Calculated properties

AgIr (P-6m2) by PET-OMat-S (machine-learned potential) → V/N 15.9 Å³/atom
ZrTiC2 (P4/mmm) by PET-OMAD-S (machine-learned potential) → V/N 11.4 Å³/atom
InAlAsN (Pmm2), -0.75% biaxial strain in the (001) plane by DFT-PBE → V/N 18.6 Å³/atom
Cu3Au-type MnNi3 by DFT-PBE → V/N 11.3 Å³/atom; vs experimental value: volume 11.60 Å³/atom (diffraction)
PbVCSn (P3m1) by rev-vdW-DF2 → V/N 20.1 Å³/atom
Mo2W2S3Se5 (Pm), biaxial ε_∥ = -2.4%, (001) plane by GFN1-xTB (tight binding) → V/N 17.7 Å³/atom
Co9Fe (P-6m2), ε_[1-100] = +3%, uniaxial by DFT-PBE → V/N 11.0 Å³/atom
GaAl2 (I4/mmm), at 2.5 GPa by DFT-PBE → V/N 16.4 Å³/atom
CaCu5-type Ni5Y by SevenNet-l3i5 (machine-learned potential) → V/N 13.6 Å³/atom; vs experimental value: volume 13.65 Å³/atom (diffraction)
15R-zinc monosulfide, initial space group R3m, form 2 by DFT-PBE → V/N 20.2 Å³/atom; vs experimental value: volume 19.85 Å³/atom (15-layer polytype, diffraction)
AlGa2PAs2 (Pm), biaxial ε_∥ = +1%, (001) plane by SevenNet-0 (machine-learned potential) → V/N 23.0 Å³/atom
TiSnBa2O6 (Amm2), ε_[010] = +1.5%, uniaxial by DFT-PBEsol → V/N 13.7 Å³/atom
LuYSi2O7 (C2), ε_[001] = +0.8%, uniaxial by PET-MAD-S 1.6 (machine-learned potential) → V/N 12.8 Å³/atom
ScGaP2O8 (P-4) by DFT (r2SCAN) → V/N 17.0 Å³/atom
TiZrBa2O6 (P4/mmm), ε_[001] = +3%, uniaxial by rigid-ion Morse (force field) (remark: doubtful) → V/N 14.1 Å³/atom
SnSiO4 (I41md), -1.2% biaxial strain in the (001) plane by DFT-PBEsol → V/N 9.9 Å³/atom
TiWCo6 (P4/mmm), +2.25% biaxial strain in the (001) plane by DFT-PBE → V/N 11.7 Å³/atom
half-Heusler BiPtLu (F-43m) by SevenNet-0 (machine-learned potential) → V/N 24.8 Å³/atom
SnGeSi2O8 (Pm), ε_[001] = +0.8%, uniaxial by MACE-MPA-0 (machine-learned potential) → V/N 9.6 Å³/atom
ordered Ga0.5Al0.5N (R-3m) by DFT-PBE → V/N 9.1 Å³/atom
ScRhLi2O4 (P-3m1), P = 5 GPa by SevenNet-0+D3(BJ) (machine-learned potential) → V/N 11.8 Å³/atom
PdNi2Co (Cmmm) by EAM (force field) → V/N 12.1 Å³/atom
Tl4Pt (Im-3m), P = 1 GPa by PET-OMAD-S (machine-learned potential) → V/N 27.4 Å³/atom
LiNbO3-type FeInO3, biaxial ε_∥ = +1%, (11-20) plane by DFT-PBEsol (remark: not the ground state; doubtful) → V/N 10.8 Å³/atom; vs experimental value: unstrained FeInO3 (P63/mmc): volume 11.67 Å³/atom (296 K, diffraction)